Calculated properties

orthorhombic Ba₂MnVO₆ [Pmm2, #25] by PBEsol -> formation energy -2.6 eV/atom
rutile TiO₂ [P4₂/mnm, #136] by GFN1-xTB (tight binding) -> volume 9 Å³/atom [measured: volume 10.41 Å³/atom (diffraction)]
cubic Pb₂TiReO₆ [Fm3̄m, #225] by LDA (VWN) -> calculated band gap 0.0 eV
tetragonal Fe₇Ni [P4/mmm, #123], strained +4.5% in shear between [110] and [001] by PBE -> calculated band gap 0.0 eV
monoclinic YTaO₄ [P2₁, #4] by mBJ -> calculated smallest direct gap 4.596 eV [measured: YTaO4 (C2/c): optical gap 5.0 eV (single crystal, absorption edge from Tauc plots of polarized transmittance)]
monoclinic HfZr₂GeO₈ [Cm, #8] by SevenNet-0 (machine-learned potential) -> formation energy -2.9 eV/atom
cubic Cu₂O [Pn3̄m, #224] by PBEsol -> calculated smallest direct gap 0.550 eV [measured: band gap 2.17 eV (cuprite, single crystal, 1.2 K, optical absorption)]
sphalerite (ZnS) by PBEsol -> formation energy -0.8 eV/atom [measured: formation enthalpy -1.0674 eV/atom (298 K, more stable of two crystalline forms)]
tetragonal BiFeO₃ by PBEsol (remark: doubtful: it includes the strain energy of another functional's geometry) -> formation energy -1.2 eV/atom
CaNi4C [P6/mmm] by PBE -> lattice constant a 5.043 Å, lattice constant c 6.679 Å
ScInN2 [P4/mmm], +1.5% uniaxial strain along [001] by optB88-vdW (remark: doubtful: the gap is so narrow that the bands may be inverted) -> hole mass (harmonic mean over directions) 0.531 m_e
orthorhombic PtCo₃Si₄ [Amm2, #38], +1.5% equibiaxial strain in (010) by r2SCAN -> density of states within about 0.2 eV of the Fermi level 0.310 states/eV per atom, spin polarisation near the Fermi level -38.76 %, largest spin moment on one atom 0.793 μB
cubic Mg₄TiSnO₈ [F4̄3m, #216], strained +4.5% in shear between [110] and [001] by rigid-ion Morse (force field) -> energy relative to the unstrained cell 6.309 meV/atom, shear stress 4.003 GPa
trigonal FeCo₄Ni [P3m1, #156], +0.5% equibiaxial strain in (0001) by EAM (force field) -> volume 11 Å³/atom
RuCuAl4 [Cmmm], -1.5% biaxial strain in the (100) plane by PBEsol -> volume 14 Å³/atom
orthorhombic SrHfMn₂Ga₁₀ [Pmmm, #47], +2.4% equibiaxial strain in (001) by LDA -> volume 17 Å³/atom
tetragonal HfSi₅N₈ [I4̄, #82] by PET-MAD-S 1.6 (machine-learned potential) -> volume 10 Å³/atom
monoclinic AuInSn [Cm, #8] by PBEsol -> density 10.21 g/cm³, mean distance to the nearest neighbour 2.793 Å, lattice constant a 6.339 Å, lattice constant b 3.643 Å, lattice constant c 6.066 Å, β of the conventional cell 90.09 °
zincblende ZnSe [F4̄3m, #216], +3.6% equibiaxial strain in (001) by rev-vdW-DF2 -> calculated band gap 0.9 eV [measured: unstrained ZnSe (zincblende, F-43m): band gap 2.82 eV (0 K)]
La2TiFeO6 [P4/mmm] by PET-OMat-S (machine-learned potential) -> volume 12 Å³/atom
Ni2AsSb [P-6m2] by SCAN -> density of states within about 0.2 eV of the Fermi level 0.440 states/eV per atom, mean Fermi velocity 6.583 10⁵ m/s
V2WNb [Fm-3m] by PBEsol -> density of states within about 0.2 eV of the Fermi level 1.264 states/eV per atom, mean Fermi velocity 4.697 10⁵ m/s, shear modulus (Hill average) 41.29 GPa, Young's modulus (Hill average) 116.7 GPa, elastic constant C11 329.4 GPa, elastic constant C12 172.9 GPa
rhombohedral Li₈PtO₆ [R3̄, #148], 2.5 GPa by LAK -> electron effective mass 3.12 m_e
monoclinic SnSSe [Cm, #8], -0.8% equibiaxial strain in (001) by PBE+D3(BJ) -> calculated band gap 0.8 eV [measured: SnSSe (alloy, P-3m1): band gap 1.59 eV (nanostructure, diffuse reflectance)]
rhombohedral ScGaO₃ [R32, #155] by HSEsol -> calculated band gap 5.3 eV
tetragonal MgTiO₃ [P4mm, #99], constrained to the MgHfO₃ lattice by r2SCANh -> calculated band gap 3.7 eV [measured: unstrained MgTiO3 (geikielite, R-3): band gap 3.7 eV]
monoclinic KVSn₃O₈ [Cm, #8] by PBE+U -> volume 14 Å³/atom
L10 FePd by r2SCAN -> density of states within about 0.2 eV of the Fermi level 0.614 states/eV per atom, mean Fermi velocity 5.177 10⁵ m/s, spin polarisation near the Fermi level -59.44 %, largest spin moment on one atom 3.211 μB [measured: ordered moment 3.01 μB (for Fe, extrapolated from room temperature to 0 K, by neutron diffraction)]
tetragonal Zn₂SSe [P4̄m2, #115] by PBEsol -> density 4.850 g/cm³, mean distance to the nearest neighbour 2.357 Å, lattice constant a 3.883 Å, lattice constant c 5.490 Å, shortest distance from Zn to another atom 2.336 Å
tetragonal LiZnBiS₄ [I4̄, #82], 0.5 GPa by r2SCAN -> volume 24 Å³/atom
tetragonal PrAlO₂S [P4/mmm, #123] by PET-OMat-S (machine-learned potential) -> elastic constant C44 59.62 GPa, Poisson's ratio (Hill average) 0.271
tetragonal Sr₂NbSnO₆ [P4/mmm, #123] by CHGNet 0.3.0 (machine-learned potential) -> elastic constant C44 42.05 GPa, Poisson's ratio (Hill average) 0.331, longitudinal speed of sound in a polycrystal 6.288 km/s, transverse speed of sound in a polycrystal 3.164 km/s, elastic Debye temperature 440.4 K